First-principles data

When LaScTa2O8 (C2) (-3% biaxial strain in the (100) plane) is calculated with r2SCAN, the atomic volume is 12.0 A^3/atom.
When NaCaAt3 (P6_3/mmc) (under 1 GPa pressure) is calculated with PBEsol, the atomic volume is 42.5 A^3/atom.
We ran LDA on MgInF6 (Fm-3m) and found that its atomic volume is 15.7 A^3/atom.
When ScAl2N3 (P3m1) (under 16 GPa pressure) is calculated with GLLB-SC, the calculated smallest direct gap is 5.524 eV.
We ran HSE06 on CuZr2N (R-3m) (remark: doubtful: it includes the strain energy of another functional's geometry) and found that its formation energy per atom is -0.91 eV atom⁻¹.
We ran r2SCAN on Zr3TaSi4 (Pm) and found that its ⟨d_NN⟩ (Ta site, 7-fold coordination) is 2.716 Å.
We ran r2SCAN on Ge4S2SeTe (P4mm) and found that its atomic volume is 23.0 A^3/atom.
We ran LDA+SOC on MnGa4 (Im-3m) and found that its N(E) within ~0.4 eV of E_F is 0.517 states/eV per atom, its maximum atom-resolved spin moment is 0.896 μ_B and its max. abs. orbital moment on a single atom is 0.005 μ_B. As measured, it has an ordered moment of 0.8 μB (for Mn, at 1.5 K, by neutron powder diffraction, on a polycrystal).
We ran r2SCAN on Cu2MgSiS4 (I-42m) (lattice parameters set to Cu2CdSiS4 values) and found that its mean NN distance is 2.238 Å and its ⟨d_NN⟩ (Mg site, 4-fold coordination) is 2.488 Å.
We ran evGW@r2SCAN on AlN (F-43m) (+3% uniaxial strain along [001]) and found that its calculated smallest direct gap is 6.592 eV. Experimentally, AlN (F-43m) has a smallest direct gap of 5.93 eV (film, spectroscopic ellipsometry).
When akimotoite (magnesium metasilicate) (under uniaxial strain of -0.75% in the [1-100] direction) is calculated with PBEsol, the static relative permittivity is 9.6. As measured, unstrained MgSiO3 (phase not stated) has a static permittivity of 6 (ceramic, at 1 MHz).
When LaHCl2 (P63/mmc) is calculated with LDA, the atomic volume is 21.2 A^3/atom.